First-principles data

[r2SCAN+rVV10] C10H13ClN2O4 [P21]: cell volume per atom = 9.6 Å³/atom
[r2SCAN+rVV10] Ac6S12U [R-3, no. 148]: cell volume per atom = 29.7 Å³/atom
[DFT-r2SCAN] Ca3HLiP2 [Pnma, no. 62]: cell volume per atom = 19.4 Å³/atom
[DFT-r2SCAN] B6Ba2O12Pb [R-3c, no. 167]: cell volume per atom = 13.4 Å³/atom
[DFT-r2SCAN] Ba6Cu3O11Y [Cm, no. 8]: cell volume per atom = 16.9 Å³/atom
[r2SCAN+rVV10] As4Ba4Ti [P42/nmc, no. 137]: cell volume per atom = 33.9 Å³/atom [lab value: As4Ba4Ti (P-43n): volume = 33.94 Å³/atom (diffraction)]
[DFT-r2SCAN] IrSnZr [F-43m, no. 216]: cell volume per atom = 21.5 Å³/atom [lab value: IrSnZr (P-62m): volume = 18.88 Å³/atom (diffraction)]
[DFT-r2SCAN] Al3Ni2Y [P6/mmm, no. 191]: cell volume per atom = 15.7 Å³/atom
[DFT-r2SCAN] CePt2Al2 [P4/nmm]: cell volume per atom = 19.0 Å³/atom
[DFT-r2SCAN] CaMg5Ni2 [Immm, no. 71]: cell volume per atom = 20.7 Å³/atom
[DFT-r2SCAN] TaCrNi [Amm2]: cell volume per atom = 13.4 Å³/atom
[r2SCAN+rVV10] Cu2KSb2Y [P-3m1, no. 164]: cell volume per atom = 25.1 Å³/atom
[DFT-r2SCAN] F6GaPdTl [P312, no. 149]: cell volume per atom = 17.1 Å³/atom
[DFT-r2SCAN] Ni2Sn2Zr [P4/nmm, no. 129]: cell volume per atom = 17.9 Å³/atom
[DFT-r2SCAN] Ca2OSe [P4/nmm, no. 129]: cell volume per atom = 20.6 Å³/atom
[r2SCAN+U] AmCr2LaO6 [Pmc21, no. 26]: cell volume per atom = 11.6 Å³/atom